DFT results

DFT (PBE) run on MnCo₂Pd₅ (Pm, #6) finished: density of states within about 0.2 eV of the Fermi level = 0.954 states/eV per atom, spin polarisation near the Fermi level = -57.79 %, largest spin moment on one atom = 3.689 μB
HSE06@PBE run on Sn₂S₃Se (P3m1, #156) finished: calculated smallest direct gap = 1.751 eV
DFT (PBE) run on cubic perovskite SrCoO3 (Pm-3m), spins alternating (111) planes finished: volume = 11 Å³ per atom; vs experiment: SrCoO3 (Pm-3m): volume 11.23 Å³/atom (diffraction)
DFT (PBE) run on W₂MoS₅Se, isolated sheet (remark: doubtful) finished: electron affinity = 4.1 eV
DFT (PBE) run on cinnabar-type CdTe, -3% biaxial strain in the (10-10) plane finished: volume = 31 Å³ per atom; vs experiment: unstrained CdTe (F-43m): volume 34.01 Å³/atom (diffraction)
DFT (PBE) run on B8 FeO finished: lattice constant a = 2.850 Å, lattice constant c = 5.477 Å, density = 6.193 g/cm³, mean distance to the nearest neighbour = 2.141 Å; vs experiment: FeO (wüstite, NaCl type, Fm-3m): density 5.7 g/cm³ (iron-deficient Fe1-xO)
DFT (r2SCAN) run on GeSe, sheet, -3% biaxial strain in its plane (remark: doubtful: the k-points may have missed a band edge, or a crossing of bands) finished: ionization energy = 3.8 eV
RPBE run on CdHgMg₂Se₄ (Pmm2, #25), +1.5% shear strain between [010] and [100] finished: energy relative to the unstrained cell = 0.193 meV/atom, shear stress = 0.140 GPa
DFT (PBEsol) run on TiGe₂O₆ (C2, #5), +0.75% biaxial strain in the (001) plane finished: volume = 15 Å³ per atom
PBE+D3(BJ) run on Bi₈Se₃Te (P3m1, #156) finished: formation energy = -0.2 eV per atom
DFT-LDA run on MgO (Fm-3m), +2.4% biaxial strain in the (001) plane finished: hole mass (harmonic mean over directions) = 0.821 m_e, energy relative to the unstrained cell = 10.86 meV/atom, mean in-plane stress, positive in tension = 7.417 GPa
PET-OMat-S (machine-learned potential) run on ZnS (P6₃/mmc, #194) finished: energy relative to the R3m structure = 343.1 meV/atom
DFT (PBEsol) run on ullmannite NiSbS finished: density of states within about 0.4 eV of the Fermi level = 0.439 states/eV per atom
DFT (r2SCAN) run on cubic LiI finished: melting point = 573.0 K; vs experiment: melting point 742 K (evaluated literature value)
DFT (PBE) run on delta′-NbN finished: bulk modulus = 316 GPa; vs experiment: NbN (hexagonal epsilon, P63/mmc): bulk modulus 373 GPa (ceramic, 300 K, ultrasonic measurements)
DFT (PBE) run on ZnTiO₃ (Pm3̄m, #221) (remark: doubtful) finished: density of states within about 0.2 eV of the Fermi level = 0.089 states/eV per atom
DFT (PBEsol) run on ScCr₂ (P6₃/mmc, #194) finished: lowest optical phonon at the zone centre (negative if imaginary) = 109.8 cm⁻¹
DFT-LDA run on MnH₂O₂ (P3̄m1, #164), on the lattice of MgH2O2 finished: bulk modulus = 101 GPa; vs experiment: MnH2O2 (CdI2-type layered hydroxide, P-3m1): bulk modulus 37 GPa (high-pressure powder XRD)
DFT (PBE) run on K₄NaCl₅ (C2/m, #12), +1% biaxial strain in the (001) plane finished: calculated smallest direct gap = 4.949 eV
Stillinger-Weber (force field) run on CdZnTe₂ (P3m1, #156) finished: volume = 31 Å³ per atom
SevenNet-0 (machine-learned potential) run on Zr3Co3Ge2Si (P-6) finished: volume = 15 Å³ per atom
SevenNet-l3i5 (machine-learned potential) run on Bi₂ScFeO₆ (R3, #146) finished: shear modulus (Hill average) = 45.59 GPa, Young's modulus (Hill average) = 119.2 GPa, elastic constant C11 = 199.7 GPa, elastic constant C12 = 108.2 GPa, elastic constant C13 = 55.55 GPa, elastic constant C33 = 130.7 GPa
PET-OMat-S (machine-learned potential) run on Cu₃Al (P4/mmm, #123), -3% uniaxial strain along [001] (remark: without LO-TO splitting) finished: highest zone-center phonon = 291 cm⁻¹
PET-OMAD-S (machine-learned potential) run on YAl5N6 (P2/m) finished: volume = 9 Å³ per atom
DFT (PBEsol) run on Ga₂AlAs₃ (Imm2, #44), +2% biaxial strain in the (001) plane, other dimensions held finished: calculated band gap = 0.5 eV
DFT (PBEsol) run on VMo₄Si₁₀ (I4/mmm, #139) finished: density of states within about 0.4 eV of the Fermi level = 0.205 states/eV per atom
PET-MAD-S 1.6 (machine-learned potential) run on PbGe5 (I-4m2) (remark: without LO-TO splitting) finished: highest zone-center phonon = 264 cm⁻¹
DFT-LDA run on InLiO (P4/mmm, #123) finished: lowest optical phonon at the zone centre (negative if imaginary) = 80.69 cm⁻¹
DFT (PBEsol) run on TaC (P6₃/mmc, #194), at 3 GPa finished: density = 12.55 g/cm³, mean distance to the nearest neighbour = 2.123 Å, shortest distance from Ta to another atom = 2.123 Å; vs experiment: TaC (cubic, Fm-3m) at ambient pressure: density 14.5 g/cm³ (293 K)
PET-OMat-S (machine-learned potential) run on Cr₃MnSe₄ (P2/m, #10) (remark: not the ground state) finished: shear modulus (Hill average) = 22.35 GPa, Young's modulus (Hill average) = 57.37 GPa
PET-OMat-S (machine-learned potential) run on NiCuZn₂ (Pmmm, #47), -1.2% biaxial strain in the (010) plane (remark: without LO-TO splitting) finished: highest zone-center phonon = 232 cm⁻¹
DFT (PBEsol) run on Fe₂CoPd (Cmmm, #65), -1% biaxial strain in the (010) plane finished: volume = 12 Å³ per atom